Calculations on the (100) facet of Ti<sub>2</sub>PtPdSi<sub>2</sub> (titanium platinum palladium silicide) [Pmn2<sub>1</sub>, No. 31] (5.7 Å film) with GGA-PBE yield a mean NN distance of 2.471 angstrom, a film thickness measured between the outermost atomic centers of 4.058 angstrom and a shortest interatomic distance d<sub>min</sub> of 2.330 angstrom.
Calculations on Mn2InB2 [Cmmm] with GGA-PBEsol yield a mean atomic volume of 10.2 Å^3/atom.
With GGA-PBEsol, we obtain for an Al-for-Co substitution (4-fold site) in thiospinel Co<sub>3</sub>S<sub>4</sub> (16.7% Al) an a-axis lattice constant of 9.346 angstrom, an average distance from the impurity site to the 4 nearest atoms of 2.255 angstrom and a volume change per atom of 6.622 %.
Calculations on KMo<sub>2</sub>AgC<sub>2</sub> (potassium molybdenum silver carbide) [P-6m2, No. 187] with GGA-PBEsol (remark: doubtful: the average over energy may be far from the value at the Fermi level itself, and can even change the other way) yield a density of states N(E) averaged over approximately E<sub>F</sub> ± 0.4 eV of 0.653 states/eV per atom.
Calculations on the (010) facet of PdNiGe<sub>2</sub> (palladium nickel germanide) [Pmc2<sub>1</sub>, No. 26] (17.8 Å film) with GGA-PBE yield a theoretical band-gap energy of 0.00 eV.
Calculations on a Pb-for-In substitution in GaInO<sub>3</sub> (gallium indium oxide) [R3c, No. 161] (25% Pb) with HSEsol (remark: doubtful) yield a theoretical maximum gap around the Fermi energy of 0.797 eV and a total magnetization of the cell of 0.919 μB. In experiments on undoped GaInO3 (β-Ga2O3 type, C2/m), the band gap is 3.3 eV (approximate).
Calculations on a (11-20)-oriented Ga<sub>2</sub>NP surface [R3m, No. 160] (7.0 Å film) with GGA-PBEsol yield an ionization potential (IP) of 5.31 eV.
Calculations on the (001) surface of HfZrN2 [I41/amd] (6.8 Å film) with vdW-DF-cx yield a theoretical band-gap energy of 0.00 eV.
With DFT-LDA, we obtain for a P-for-S substitution in ordered Ge<sub>0.5</sub>Si<sub>0.5</sub>S<sub>2</sub> [I-4, No. 82] (1 in 20) (remark: doubtful: it includes the strain energy of another functional's geometry) an energy of substitution of 2.09 eV.
Calculations on Ge<sub>6</sub>SnC [Cm, No. 8] with GGA-PBEsol yield a mean atomic volume of 20.9 Å^3/atom.
Calculations on In<sub>3</sub>Al<sub>2</sub>GaZn<sub>3</sub>O<sub>12</sub> [Cm, No. 8] with SevenNet-l3i5 (machine-learned potential) yield a bulk modulus of 159 GPa.
Calculations on palmierite-type Ba<sub>3</sub>Nb<sub>2</sub>O<sub>8</sub> [R-3m, No. 166] with GGA-PBE yield a mean atomic volume of 18.0 Å^3/atom. In experiments on Ba3Nb2O8 (R-3m), the volume is 17.29 Å³/atom (diffraction).
Calculations on a (001)-oriented pyrite PtP<sub>2</sub> surface (8.5 Å film) with GGA-PBEsol yield a surface formation energy of 1.70 J/m2.
With r²SCAN, we obtain for In3GaP4 [Amm2] a bulk modulus of 72 GPa.
Calculations on the Ru-Cu-Al compound RuCuAl<sub>2</sub> [P4/mmm, No. 123] with PET-OMAD-S (machine-learned potential) yield an enthalpy of formation of -0.53 eV/atom.
With DFT-LDA, we obtain for the (100) facet of white tin (Sn) (14.6 Å film) a theoretical band-gap energy of 0.00 eV. In experiments on bulk Sn (I41/amd), the band gap is 0 eV (a metal, no gap).